Simulation summary

Calculations on KNa2Au3SbP [R3m] (+1.6% biaxial strain parallel to (0001)) with GGA-PBEsol (remark: without LO-TO splitting) yield a highest phonon wavenumber at q = 0 (without LO–TO splitting) of 331 cm^-1.
With r²SCAN, we obtain for Pb2Cd2S3Se [R-3m] (remark: without LO-TO splitting) a highest phonon wavenumber at q = 0 (without LO–TO splitting) of 248 cm^-1.
Calculations on CdPb3Sn2S6 [Pm] (at 1.5 gigapascals) with GGA-PBEsol (remark: without LO-TO splitting) yield a highest phonon wavenumber at q = 0 (without LO–TO splitting) of 251 cm^-1.
With r²SCAN, we obtain for orthorhombic BeSiN2 (at 5 gigapascals) (remark: without LO-TO splitting) a highest phonon wavenumber at q = 0 (without LO–TO splitting) of 971 cm^-1.
With GAM, we obtain for Hg3SSe2 [P3m1] (under uniaxial strain of -2.4% in the [11-20] direction) (remark: without LO-TO splitting) a highest phonon wavenumber at q = 0 (without LO–TO splitting) of 236 cm^-1.
With GFN1-xTB (tight binding), we obtain for ordered In0.25Ga0.75N [R3m] (+0.75% shear deformation between [1-100] and [11-20]) (remark: without LO-TO splitting) a highest phonon wavenumber at q = 0 (without LO–TO splitting) of 510 cm^-1.
Calculations on ScSb2 [I4/mcm] with r²SCAN (remark: without LO-TO splitting) yield a highest phonon wavenumber at q = 0 (without LO–TO splitting) of 251 cm^-1.
Calculations on CoAgSn2 [P-3m1] with PET-OMat-S (machine-learned potential) (remark: without LO-TO splitting) yield a highest phonon wavenumber at q = 0 (without LO–TO splitting) of 200 cm^-1.
With HSE06, we obtain for Ti2AlSiGe [Imm2] (remark: without LO-TO splitting) a highest phonon wavenumber at q = 0 (without LO–TO splitting) of 466 cm^-1.
With GGA-PBEsol, we obtain for K2ThCu2S4 [C2/m] (+1% biaxial strain parallel to (100)) (remark: without LO-TO splitting) a highest phonon wavenumber at q = 0 (without LO–TO splitting) of 309 cm^-1.
Calculations on MgPt5 [Cmmm] with PET-OMAD-S (machine-learned potential) (remark: without LO-TO splitting) yield a highest phonon wavenumber at q = 0 (without LO–TO splitting) of 294 cm^-1.
With PET-OMat-S (machine-learned potential), we obtain for Sr2LaAl9 [R-3m] (remark: without LO-TO splitting) a highest phonon wavenumber at q = 0 (without LO–TO splitting) of 349 cm^-1.
Calculations on K2TeO3 [Cc] with GGA-PBEsol (remark: without LO-TO splitting) yield a highest phonon wavenumber at q = 0 (without LO–TO splitting) of 702 cm^-1.
Calculations on CdZn2SeTe2 [P2] with PET-OMAD-S (machine-learned potential) (remark: without LO-TO splitting) yield a highest phonon wavenumber at q = 0 (without LO–TO splitting) of 206 cm^-1.
With SevenNet-l3i5 (machine-learned potential), we obtain for SnSe2O6 [P21/c] (-1.2% biaxial strain in the (100) plane) (remark: without LO-TO splitting) a highest phonon wavenumber at q = 0 (without LO–TO splitting) of 827 cm^-1.
Calculations on cinnabar-type HgSe [P3_221] (+1.5% biaxial strain parallel to (11-20)) with rVV10 (remark: without LO-TO splitting) yield a highest phonon wavenumber at q = 0 (without LO–TO splitting) of 199 cm^-1. As measured, unstrained HgSe (F-43m) has a highest zone-centre phonon of 133 cm⁻¹ (90 K, Raman scattering).